- BiSc3Se4Te2 (space group Cm): DFT (LDA) formation energy -1.26 eV/atom
- ZrGeO4 (space group Cmmm): rSCAN (remark: doubtful: it includes the strain energy of another functional's geometry) formation energy -2.69 eV/atom
- In3Ga2Al2Sb7 (space group R3m): DFT-r2SCAN formation energy -0.22 eV/atom
- Al2Fe3Si (space group P-3m1): WC formation energy -0.46 eV/atom
- Sr2CuIn3 (space group Cm): DFT-HSE06 formation energy -0.41 eV/atom
- AgLaK2I6 (space group P-3m1): DFT-r2SCAN formation energy -1.53 eV/atom
- HfWGa4 (space group F-43m): DFT (LDA) formation energy 0.01 eV/atom
- Na2VI3F (space group Immm): DFT-HSE06 formation energy -1.67 eV/atom
- SnPt6Sb (space group Fm-3m): PET-OMat-S (machine-learned potential) formation energy -0.25 eV/atom
- Cd3ZnSSe2Te (space group Cm): DFT (LDA) (remark: doubtful: it includes the strain energy of another functional's geometry) formation energy -0.51 eV/atom
- D022 Pt3V: SCAN+rVV10 formation energy -0.62 eV/atom; vs experiment: formation enthalpy = -110 kJ/mol (direct synthesis calorimetry at 1473 K)
- MoVSiGe (space group Pmm2): DFT-r2SCAN formation energy -0.13 eV/atom